Simulation summary

| Crystal | Space group | Functional | Volume [Å³ per atom] | experiment |
|---|---|---|---|---|
| rhombohedral Ag2Ba2STe2 | R-3m | DFT (PBE) | 32.2 | - |
| rhombohedral HoLuS3 | R3 | r2SCAN meta-GGA | 25.3 | - |
| orthorhombic BaO2SSi | P212121 | r2SCAN+rVV10 | 20.1 | - |
| Sr2BC2N2(CN) | Cm | r2SCAN meta-GGA | 16.3 | - |
| monoclinic BCl3Eu3N2 | C2 | r2SCAN meta-GGA | 22.7 | - |
| hexagonal ordered InGa0.5Al0.5O3 | P-6m2 | r2SCAN meta-GGA | 11.2 | - |
| monoclinic CaLiO4Sb | P2/m | r2SCAN meta-GGA | 12.8 | - |
| HfNi3Ga2 | P-3m1 | DFT (PBE) | 13.6 | - |
| Sr2FeH5 | I4/mmm | r2SCAN meta-GGA | 12.6 | - |
| Sc4(SO3)(SO4)5 | P1 | r2SCAN meta-GGA | 14.4 | - |
| hexagonal CuLaMg | P-62m | r2SCAN meta-GGA | 23.9 | - |
| Mn3NZn antiperovskite | - | r2SCAN meta-GGA | 12.3 | volume 11.88 Å³/atom (diffraction) |
| orthorhombic BCo2 | Fddd | r2SCAN meta-GGA | 8.6 | BCo2 (I4/mcm): volume 8.85 Å³/atom (diffraction) |
| tetragonal IrO8Pt5 | P-4m2 | r2SCAN meta-GGA | 12.5 | - |
| orthorhombic B2HoOs2 | Fddd | DFT (PBE) | 14.6 | - |
| LiScTiO4 | P4322 | r2SCAN meta-GGA | 11.2 | - |
| monoclinic N2Pa | C2/c | r2SCAN meta-GGA | 14.8 | - |
| tetragonal F5RbTl4 | I-4 | PBE0 | 28.0 | - |
| tetragonal BCr3 | I-4 | DFT (PBE) | 10.0 | - |
| hexagonal Br3CsV | P63/mmc | r2SCAN+U | 32.5 | volume 31.36 Å³/atom (diffraction) |
| monoclinic AsIrSb | P21/c | r2SCAN meta-GGA | 19.9 | - |
| monoclinic CrLi2O8Ti3 | P21/c | r2SCAN+U | 10.5 | - |
| orthorhombic CaCuO6Pt2 | Cmmm | r2SCAN meta-GGA | 11.6 | - |
| CsIr2SnAs | I4mm | r2SCAN meta-GGA | 26.6 | - |